Task: estimate the PBEsol+D3(BJ) result for CS2 (space group Pnma) (at 1 GPa).
Answer: min. optical phonon freq. at Γ (imag. as negative) 31.90 1/cm

Q: What does HSE06 hybrid DFT give for orthorhombic intermetallic Ta5CoRu5Pt (space group Imm2)?
A: The E_form is -0.5 eV per atom.

Task: estimate the DFT-LDA result for orthorhombic Zr3GeP (space group Cmcm) (remark: doubtful: it includes the strain energy of another functional's geometry).
Answer: E_form -1.0 eV per atom

Task: estimate the DFT (PBEsol) result for rhombohedral silver vanadium fluoride AgVF6 (space group R-3) (remark: doubtful).
Answer: static dielectric constant κ 9

Task: estimate the DFT (PBEsol) result for tetragonal caesium superoxide (biaxially strained by +1.2% in the (001) plane).
Answer: average volume per atom 23 Å³ per atom
In experiments on unstrained CsO2 (I4/mmm), the volume is 24.55 Å³/atom (diffraction).

Task: estimate the HSE06 hybrid DFT result for WP2 (space group Cmc21) (+1.2% shear strain between [100] and [001]).
Answer: calculated bandgap 0.0 eV
Experimentally, unstrained WP2 (Cmc21) has a band gap of 0 eV (a metal, no gap).

Q: What does PET-OMat-S (machine-learned potential) give for trigonal InB5P3Sb3 (space group P3m1) (remark: without LO-TO splitting)?
A: The highest-frequency Γ mode without LO–TO splitting is 762 1/cm.

Q: What does HSE06 hybrid DFT give for Mn2GeBr6 (space group P-31m) (P-31m order with 33% unlike pairs)?
A: The maximum site-projected spin moment is 4.573 μB.

Task: estimate the v2-sregTM result for monoclinic rubidium barium cadmium sulfide Rb2BaCd2S4 (space group C2/m).
Answer: electron effective mass m* 0.30 m_e

Task: estimate the LAK result for trigonal palladium platinum nickel germanide PdPt2NiGe2 (space group P3m1) (P = 4.5 GPa).
Answer: electronic density of states near the Fermi level (within about 0.2 eV) 0.355 states/eV per atom

Q: What does r2SCAN meta-GGA give for rhombohedral GaAsO3 (space group R3m)?
A: The electron effective mass m* is 0.37 m_e.

Task: estimate the HSE06 hybrid DFT result for cubic IrSbTe (space group P213) (biaxially strained by +2% in the (111) plane).
Answer: a 6.460 Å, mass per unit volume 10.89 g/cm^3, ⟨dNN⟩ 2.661 Å, minimum first-shell coordination distance d_min of Ir 2.644 Å, maximum distance from Ir to its first-shell neighbors 2.716 Å and strain perpendicular to the (111) plane -1.381 %
Experimentally, unstrained IrSbTe (pyrite type, P213) has a = 6.397 Å (298 K, ordered) and a density of 11.2 g/cm³ (298 K, ordered, X-ray density).

Q: What does DFT (PBEsol) give for La2TaNbO8 (space group C2) (-0.75% biaxial strain in the (100) plane)?
A: The average volume per atom is 13 Å³ per atom.

Q: What does rVV10 give for monoclinic rhenium platinum sulfide RePt3S8 (space group C2/m)?
A: The magnetization M is 0.2 Bohr magnetons per atom.

Task: estimate the DFT (PBEsol) result for inverse spinel triiron tetraoxide (uniaxial [110] strain of +1%).
Answer: magnetization M 0.6 Bohr magnetons per atom
When unstrained Fe3O4 (magnetite, Fd-3m) is measured, the saturation moment per atom is 0.586 μB (0 K).

Task: estimate the DFT-LDA result for monoclinic intermetallic Mg3Pb3Cu4In4 (space group Cm) (88% unlike-species pairs, Cm ordering).
Answer: electronic density of states near the Fermi level (within about 0.4 eV) 0.344 states/eV per atom

Q: What does MS-PBEl give for η-Cu2In (space group P63/mmc)?
A: The average volume per atom is 15 Å³ per atom.

Q: What does HSE12 give for monoclinic C9H3Br2NO2S (space group C2/c)?
A: The calculated smallest direct gap is 4.079 eV.

Task: estimate the DFT (PBEsol) result for triclinic BaSrCaPbSe4 (space group P1) (remark: doubtful: it relaxed to a cell whose proportions differ from the given one's by over 8%).
Answer: electron effective mass m* 0.44 m_e

Q: What does r²SCAN+rVV10 give for Zr5Pt4Au (space group P4/mmm)?
A: The electronic density of states near the Fermi level (within about 0.2 eV) is 0.894 states/eV per atom.

Task: estimate the DFT (PBEsol) result for In4Cd3 (space group R-3m) (remark: doubtful: it relaxed to a cell whose proportions differ from the given one's by over 8%).
Answer: average volume per atom 24 Å³ per atom

Q: What does r²SCAN+rVV10 give for YFe2Al2 (space group I4/mmm)?
A: The magnetization M is 0.8 Bohr magnetons per atom.

Q: What does HSE06 hybrid DFT give for rhombohedral intermetallic ThBi (space group R-3m) (uniaxial [0001] strain of +2%)?
A: The calculated bandgap is 0.0 eV.

Q: What does AK13 give for monoclinic CdHg2S2Se (space group C2)?
A: The electron effective mass m* is 0.42 m_e.